Simulation summary

HfTaS2Te2 (P3m1), neutral Hf vacancy, 24-atom cell, from the pure elements; rVV10; defect formation enthalpy ΔHf 3.63 eV
CaLa4N4 (I4/m); PET-OMat-S (machine-learned potential); frequency of the lowest Γ-point optical mode (negative values denote imaginary frequencies) 97.04 cm-1
ordered HfS1.25Se0.5Te0.25 (Cm), neutral S vacancy defect (Vac_S) (site 2 of 5), calculated in a cell of 24 atoms; DFT-LDA; average DOS within approximately ±0.4 eV of the Fermi level 0.347 states/eV per atom
MgO (P3m1), substitutional N on the O site (N_O) (site 4 of 6), 1-in-24 replacement; mBEEF; total spin moment per cell 1 μB; maximum atom-resolved spin moment 0.554 μB
Bi4SeS2 (C2/m); r²SCAN+D3(BJ) (remark: doubtful: it includes the strain energy of another functional's geometry); excess enthalpy over a mechanical mixture of R-3m Bi4Se3 and R-3m Bi4S3 11.24 meV/atom
delafossite CuGaO2 (R-3m), substitutional Re on the Ga site (Re_Ga), Re doping level: 14.3%; HSE (remark: doubtful); computed largest energy gap near the Fermi level 0.959 eV; total spin moment per cell 2 μB; vs experimental value: undoped CuGaO2 (R-3m): band gap 2.55 eV (powder, optical absorption)
Y2Pt4Ga3Si (C222), Pb substituting for Ga (4-fold site), 1 in 9; HSE; average DOS within approximately ±0.4 eV of the Fermi level 0.320 states/eV per atom
(11-20)-oriented ordered Sn0.2Ge0.8Se0.4Te0.6 surface (R3m), 4.1 Å thick film; MS-PBEl; electron affinity (EA) 3.88 eV
Ta2WMo2S10, freestanding sheet; GGA-PBEsol; work function Φ 5.84 eV
ordered Mg0.25Zn0.75S0.5Te0.5 (Pm), substitutional Se on the S site (Se_S) (next to 1 Mg and 3 Zn), 1-in-8 replacement; r²SCAN; unit-cell parameter a 6.704 Å; lattice parameter b 4.102 Å; c 7.264 Å; mean distance between the dopant and its 4 nearest neighbours 2.516 Å; lattice volume change on a per-atom basis 0.968 %
InCuSnS3 (Ama2); MACE-MPA-0 (machine-learned potential); enthalpy of formation -0.36 eV atom⁻¹
Zr2Ta2WC5 (Cm), Ti substituting for Zr (site 2 of 2), 1 in 6; r²SCAN+SOC; average DOS within approximately ±0.4 eV of the Fermi level 0.291 states/eV per atom